DFT results

crystal & space group & system & theory & remark & volume [Å³/atom] & measured \\
\hline
Au$_2$BiCu$_2$Sn & No. 65 & - & r²SCAN & - & 19.2 & - \\
H$_3$O$_4$P & No. 8 & pressurized to 1 GPa & HSE06+D3 & - & 8.9 & H3O4P (P212121) at ambient pressure: volume 8.64 Å³/atom (295 K, diffraction) \\
Co$_6$NbV & No. 187 & - & GGA-PBEsol & - & 11.0 & - \\
S$_4$Te$_2$VW$_2$ & No. 156 & - & rev-vdW-DF2 & - & 20.5 & - \\
O$_6$Pb$_2$PtZn & No. 146 & R3 ordering, 40% unlike pairs & MACE-MPA-0 (machine-learned potential) & - & 14.2 & - \\
Se$_2$Sn & No. 166 & - & rev-vdW-DF2 & - & 26.2 & Se2Sn (P-3m1): volume 25.73 Å³/atom (diffraction) \\
CdAuF5 & P-1 & - & GGA-PBEsol & doubtful & 16.5 & - \\
Ir$_2$MnPt & No. 47 & - & MACE-MPA-0 (machine-learned potential) & - & 14.3 & - \\